Computed values

| formula | symmetry | system | experiment | functional | remark | result |
|---|---|---|---|---|---|---|
| GeSb4STe6 | P-3m1 | - | - | revM06 | - | calculated widest band gap in the vicinity of the Fermi level 1.515 eV; calculated energy of the lowest unoccupied state relative to the highest occupied state 1.515 eV |
| hexagonal Ga3P2As | P6_3mc | Ga-site Cd (Cd_Ga) (next to 1 As and 3 P), 1-in-24 replacement | - | r2SCAN | doubtful: the moment doesn't fit the electron count, so bands are partly filled on this k-mesh | calculated widest band gap in the vicinity of the Fermi level 1.203 eV; calculated energy of the lowest unoccupied state relative to the highest occupied state 0.000 eV |
| monoclinic ZrMgSi2O7 | C2 | neutral Si vacancy (V_Si), 33 atoms/cell | - | WC | - | calculated widest band gap in the vicinity of the Fermi level 3.517 eV; calculated energy of the lowest unoccupied state relative to the highest occupied state 0.223 eV |
| 21R-SiC | - | - | band gap 2.86 eV (21R, exciton energy gap, at 4.2 or 6 K) | TASK | - | calculated widest band gap in the vicinity of the Fermi level 2.516 eV; calculated energy of the lowest unoccupied state relative to the highest occupied state 2.516 eV |
| cubic ZrMgF6 | - | Zr-site Hf (Hf_Zr), 1-in-4 replacement | - | GW (G0W0@r²SCAN) | - | calculated widest band gap in the vicinity of the Fermi level 11.40 eV; calculated energy of the lowest unoccupied state relative to the highest occupied state 11.40 eV |
| Cs3RbAu2P2 | Pm | - | - | r2SCAN | - | calculated widest band gap in the vicinity of the Fermi level 0.940 eV; calculated energy of the lowest unoccupied state relative to the highest occupied state 0.940 eV |
| rhombohedral Be2FrBO3F2 | R32 | O-site S (S_O), 1-in-12 replacement | - | r2SCAN | - | calculated widest band gap in the vicinity of the Fermi level 4.834 eV; calculated energy of the lowest unoccupied state relative to the highest occupied state 4.834 eV |
| cubic LuRa2SbO6 | Fm-3m | Ra-site Ba (Ba_Ra), 1-in-8 replacement | - | HSE06 | - | calculated widest band gap in the vicinity of the Fermi level 5.159 eV; calculated energy of the lowest unoccupied state relative to the highest occupied state 5.159 eV |
| rock salt RbBr | Fm-3m | - | band gap 7.4 eV (rocksalt) | MS2 | - | calculated widest band gap in the vicinity of the Fermi level 4.957 eV; calculated energy of the lowest unoccupied state relative to the highest occupied state 4.957 eV |
| rhombohedral ordered Mg0.5Hg0.25Zn0.25S | R3m | S-site Se (Se_S) (next to 4 Mg), 6.25% Se substitution | - | HSE06 | - | calculated widest band gap in the vicinity of the Fermi level 2.083 eV; calculated energy of the lowest unoccupied state relative to the highest occupied state 2.083 eV |
| orthorhombic ordered Ga0.875Al0.125Sb | Pmm2 | neutral Ga vacancy (V_Ga) (site 2 of 5), 32 atoms/cell | - | r2SCAN | - | calculated widest band gap in the vicinity of the Fermi level 0.386 eV; calculated energy of the lowest unoccupied state relative to the highest occupied state 0.000 eV |
| monoclinic ordered Sn0.5Ge0.5S0.25Se1.75 | Pm | Ge-site Ga (Ga_Ge) (next to 2 S and 4 Se), 1-in-4 replacement | - | HSE06+D3(BJ) | - | calculated widest band gap in the vicinity of the Fermi level 0.285 eV; calculated energy of the lowest unoccupied state relative to the highest occupied state 0.000 eV |
| B2 KF | - | - | KF (phase not stated): band gap 10.8 eV (single crystal, direct) | HSE06 | - | calculated widest band gap in the vicinity of the Fermi level 8.856 eV; calculated energy of the lowest unoccupied state relative to the highest occupied state 8.856 eV |
| 2H-CuYO2 | P6_3/mmc | Cu-site Cd (Cd_Cu), 1-in-8 replacement | undoped CuYO2 (phase not stated): optical gap 3.5 eV | r2SCAN | - | calculated widest band gap in the vicinity of the Fermi level 1.470 eV; calculated energy of the lowest unoccupied state relative to the highest occupied state 0.098 eV |
| monoclinic ordered In0.875Al0.125As0.625Sb0.375 | Pm | Sb-site P (P_Sb) (site 1 of 3), 1-in-6 replacement | - | HSE06 | - | calculated widest band gap in the vicinity of the Fermi level 0.290 eV; calculated energy of the lowest unoccupied state relative to the highest occupied state 0.290 eV |
| orthorhombic Ta2O5 | Pmmn | Ta-site Pt (Pt_Ta), 12.5% Pt substitution | undoped Ta2O5 (Amm2): band gap 4.0 eV (powder, diffuse reflectance) | r2SCAN | doubtful: the moment doesn't fit the electron count, so bands are partly filled on this k-mesh | calculated widest band gap in the vicinity of the Fermi level 1.195 eV; calculated energy of the lowest unoccupied state relative to the highest occupied state 0.000 eV |
| monoclinic ordered Hg0.4Zn0.6Te | Cm | Hg-site In (In_Hg) (site 1 of 2), 1-in-6 replacement | - | HSE06 | - | calculated widest band gap in the vicinity of the Fermi level 1.019 eV; calculated energy of the lowest unoccupied state relative to the highest occupied state 0.000 eV |
| stannite CdCu2GeTe4 | - | Cd-site Mg (Mg_Cd), 1-in-4 replacement | - | HSE06 | doubtful | calculated widest band gap in the vicinity of the Fermi level 0.676 eV |
| rhombohedral ordered GeHf0.5Ti0.5O3 | R3m | - | - | r²SCANh+SOC | - | calculated widest band gap in the vicinity of the Fermi level 3.267 eV; calculated energy of the lowest unoccupied state relative to the highest occupied state 3.267 eV |
| monoclinic RbCsHOCl | Cm | neutral H vacancy (V_H), 30 atoms/cell | - | HSEsol | doubtful | calculated widest band gap in the vicinity of the Fermi level 3.266 eV |
| monoclinic Al2B4N5As | Cm | - | - | LAK | - | calculated widest band gap in the vicinity of the Fermi level 0.400 eV; calculated energy of the lowest unoccupied state relative to the highest occupied state 0.400 eV |
| monoclinic ordered HfS0.25Se0.75Te | Pm | neutral Se on the Te site (Se_Te) (site 2 of 4), 24 atoms/cell | - | HSE06+D3(BJ) | - | calculated widest band gap in the vicinity of the Fermi level 0.434 eV; calculated energy of the lowest unoccupied state relative to the highest occupied state 0.434 eV |
| CuFeI4 | C2 | - | - | HSE06 | - | calculated widest band gap in the vicinity of the Fermi level 1.815 eV; calculated energy of the lowest unoccupied state relative to the highest occupied state 1.815 eV; highest spin moment of any atom 3.814 μ_B |
| chalcopyrite MgSiP2 | - | Mg-site Au (Au_Mg), 1-in-16 replacement | undoped MgSiP2 (chalcopyrite, I-42d): band gap 2.03 eV | HSE06 | - | calculated widest band gap in the vicinity of the Fermi level 0.906 eV; total spin moment m_s of the cell 1 μ_B; highest spin moment of any atom 0.179 μ_B |
| tetragonal Ga2Se2Te | I4_1md | Ga-site Al (Al_Ga), 12.5% Al substitution | - | PBEsol | - | calculated widest band gap in the vicinity of the Fermi level 1.566 eV; calculated energy of the lowest unoccupied state relative to the highest occupied state 1.566 eV |
| monoclinic CdTlNaTe2 | C2/m | Cd-site Bi (Bi_Cd), 1-in-6 replacement | - | HSE06 | - | calculated widest band gap in the vicinity of the Fermi level 0.770 eV; calculated energy of the lowest unoccupied state relative to the highest occupied state 0.000 eV |
| beta-Si3N4 | P63/m | Se substituting for Si, 1 in 12 | undoped Si3N4 (amorphous): band gap 5.0 eV (298 K) | DD-r²SCANH | - | calculated widest band gap in the vicinity of the Fermi level 3.143 eV; calculated energy of the lowest unoccupied state relative to the highest occupied state 3.143 eV |
| B-Nb2O5 | - | - | Nb2O5 (phase not stated): band gap 3.49 eV (approximate) | r²SCAN-L | - | calculated widest band gap in the vicinity of the Fermi level 2.723 eV; calculated energy of the lowest unoccupied state relative to the highest occupied state 2.723 eV |
| rhombohedral Bi2Se3 | R-3m | Bi-site Sc (Sc_Bi), 1-in-14 replacement | undoped Bi2Se3 (tetradymite, R-3m): band gap 0.27 eV (298 K) | rVV10 | - | calculated widest band gap in the vicinity of the Fermi level 0.508 eV; calculated energy of the lowest unoccupied state relative to the highest occupied state 0.508 eV |
| rhombohedral ordered Sn0.2Si0.8C | R3m | - | - | SCAN | - | calculated widest band gap in the vicinity of the Fermi level 1.135 eV; calculated energy of the lowest unoccupied state relative to the highest occupied state 1.135 eV |
| orthorhombic ordered Mg1.5Cd0.5SnO4 | Imm2 | neutral O vacancy (V_O) (next to 1 Cd, 1 Mg and 2 Sn), 28 atoms/cell | - | B3PW91 | - | calculated widest band gap in the vicinity of the Fermi level 2.583 eV; calculated energy of the lowest unoccupied state relative to the highest occupied state 2.583 eV |
| triclinic ordered Ag2Se0.25Te0.75 | P1 | - | - | HSE06 | - | calculated widest band gap in the vicinity of the Fermi level 0.607 eV; calculated energy of the lowest unoccupied state relative to the highest occupied state 0.607 eV |